Calculated properties

Formula; Space group; Case; Theory; Result; measured
ZrGa2Al; I-4m2; (100) surface, 5.8 Å film; HISS; E_vac − EF 4.0 eV; -
Heusler NbCo2Al; -; -; r2SCAN+SOC; "near-Fermi-level density of states (DOS, window half-width ≈ 0.4 eV) 0.250 states/eV per atom; largest local magnetic moment (spin contribution) 1.178 μB; maximum absolute site-resolved orbital moment m_orb 0.031 μB"; ordered moment 0.67 μB (for Co)